DFT results

* NbBeC (P$\bar{6}$m2): r²SCAN E$_{form}$ -0.2 eV/atom
* LaYIr$_{3}$Pt (R$\bar{3}$m): r²SCAN E$_{form}$ -0.9 eV/atom
* BiOF (I4mm): GGA-PBE E$_{form}$ -1.7 eV/atom
* Ba2PdUO6 (I4/m): r2SCAN+rVV10 E$_{form}$ -2.8 eV/atom
* Bi2WO6 (C2/m): r²SCAN E$_{form}$ -1.8 eV/atom; vs experiment: Bi2WO6 (Pca21): formation enthalpy -1441 kJ/mol (oxide-melt solution calorimetry)
* Cu(OH)Cl (P21/c): r²SCAN E$_{form}$ -0.9 eV/atom
* NiP (Fm-3m): GGA-PBE E$_{form}$ -0.2 eV/atom
* Cu$_{3}$FeO$_{4}$ (P2$_{1}$/m): r²SCAN E$_{form}$ -0.9 eV/atom
* KTaMoO$_{6}$ (R3): r²SCAN E$_{form}$ -2.5 eV/atom
* ferroelectric perovskite cadmium metatitanate (Pna2$_{1}$): r²SCAN E$_{form}$ -2.5 eV/atom; vs experiment: CdTiO3 (phase not stated): formation enthalpy -1231.8 kJ/mol, or -2.5535 eV/atom (298 K)
* pyrochlore LHO (Fd$\bar{3}$m): HSE06 E$_{form}$ -3.7 eV/atom
* Li2CaZrO4 (I-4m2): r²SCAN E$_{form}$ -3.0 eV/atom
* rhombohedral BiFeO3 (R3c): r2SCAN+U+rVV10 E$_{form}$ -1.6 eV/atom
* RbNa2ScF6 (Pc): r²SCAN E$_{form}$ -3.5 eV/atom
* manganic fluoride (MnF$_{3}$) (C2/c): HSE06 E$_{form}$ -2.7 eV/atom; vs experiment: formation enthalpy -1071.1 kJ/mol, or -2.7753 eV/atom (298 K)
* copper iron diselenide (CuFeSe$_{2}$) (R3m): r²SCAN E$_{form}$ -0.3 eV/atom
* Cs5AuSn4 (P4/n): r²SCAN E$_{form}$ -0.3 eV/atom
* Rb$_{2}$NaCoCl$_{6}$ (Immm): r2SCAN+U E$_{form}$ -1.6 eV/atom
* YFe$_{4}$Ge$_{2}$ (Pnnm): r²SCAN E$_{form}$ -0.3 eV/atom
* cadmium dibromide (CdBr$_{2}$) (P$\bar{3}$m1): HSEsol E$_{form}$ -1.0 eV/atom; vs experiment: CdBr2 (R-3m): formation enthalpy -1.087 eV/atom (298 K)
* Mg$_{2}$OsH$_{6}$ (Fm$\bar{3}$m): GGA-PBE E$_{form}$ -0.3 eV/atom
* Sb$_{3}$O$_{2}$ClF$_{4}$ (P$\bar{1}$): r2SCAN+rVV10 E$_{form}$ -2.0 eV/atom
* Lu$_{2}$ZrSbO$_{4}$ (P4/mmm): r²SCAN E$_{form}$ -3.2 eV/atom
* rock-salt yttrium(III) nitride (Fm$\bar{3}$m): r2SCAN+rVV10 E$_{form}$ -2.0 eV/atom; vs experiment: formation enthalpy -71.5 kcal/mol (fcc, 298 K)